| formula | symmetry | system | expt. | functional | remark | result |
|---|---|---|---|---|---|---|
| Pb3Sn2CdS6 | P4mm | at 0.5 GPa | - | LDA | - | V/N 23 Å^3/atom |
| PbSnSTe | Pmm2 | - | - | SevenNet-l3i5 (machine-learned potential) | without LO-TO splitting | highest optical phonon frequency at Γ 180 cm^-1 |
| rock-salt PbSe | - | - | volume = 28.67 Å³/atom (298 K, diffraction) | LDA | - | V/N 27 Å^3/atom |
| CuInS2 | R3m | - | CuInS2 (I-42d): volume = 21.04 Å³/atom (diffraction) | PBEsol | - | V/N 19 Å^3/atom |
| GeMgO2 | P4mm, tetragonal | at 1.5 gigapascals | - | rev-vdW-DF2 | - | volumetric strain -7.420 % |
| As2EuKPt2 | P-3m1, trigonal | - | - | revPBE | - | net spin moment 1.1 μB per atom |
| WMoSSe3 | P3m1 | +3% biaxial strain in the (0001) plane, other dimensions held | - | PET-OMat-S+D3(BJ) (machine-learned potential) | - | total energy per atom referenced to zero strain 24.97 meV/atom; direction-averaged in-plane stress σ_ip (positive for tension) 6.494 GPa |
| MgO5Zn4 | R-3m, rhombohedral | - | - | PBE | - | V/N 10 Å^3/atom |
| Ag2NaPS4 | I-42m, tetragonal | - | - | LDA | - | formation energy per atom -0.5 eV/atom |
| CaF2 | Fm-3m | - | smallest direct gap = 12.1 eV (far-UV reflectance) | HSE06 | - | theoretical minimum vertical band gap 9.446 eV |
| AlO3Sc | R3, rhombohedral | ε_biax = -1.5% in the (0001) plane | - | PBEsol | doubtful: the k-points may have missed a band edge, or a crossing of bands | m_e* 2.54 m0 |
| SnSi3C2Ge2 | Pm | at 10 GPa | - | r2SCAN | - | V/N 14 Å^3/atom |